Lu4Ag3F15 in P-6 / HSE06 / calculated least direct gap 4.76 eV / density 7.70 g/cm³ / energy above competing phases 23 meV/atom
BaSe3 in P-421m / HSE06 / calculated least direct gap 1.99 eV / density 5.40 g/cm³ / energy above competing phases 0 meV/atom; vs measured: smallest direct gap = 1.7 eV (powder, optical absorption edge), density = 5.52 g/cm³ (BaS3 type, X-ray powder diffraction)
NaLiO in I4/mmm / r²SCANh / calculated least direct gap 3.16 eV / density 1.71 g/cm³ / energy above competing phases 135 meV/atom
K3LuBr6 in #167 / HSE06 / calculated least direct gap 5.93 eV
BaNiO2 in #122 / r²SCAN+U / calculated least direct gap 2.58 eV
MnSO4 in #9 / PBE / calculated least direct gap 3.06 eV
YZn3N3 in #166 / HSE06 / calculated least direct gap 1.79 eV / density 6.29 g/cm³ / energy above competing phases 11 meV/atom
Ba2Fe2O5 in I4/mmm / r²SCAN+U / calculated least direct gap 1.27 eV
TlAgF6 in #90 / HSE06 / calculated least direct gap 3.29 eV
Ba3Mn2As2Te2 in #139 / r2SCAN / calculated least direct gap 0.94 eV
Sr3SbBr3 in R-3c / HSEsol / calculated least direct gap 0.85 eV / calculated band gap with spin-orbit coupling 0.83 eV / density 4.43 g/cm³ / energy above competing phases 71 meV/atom
Cu2SiSe3 in #36 / HSE06 / calculated least direct gap 1.83 eV / density 5.14 g/cm³ / energy above competing phases -22 meV/atom; vs measured: Cu2SiSe3 (β, monoclinic, Cc): density = 5.15 g/cm³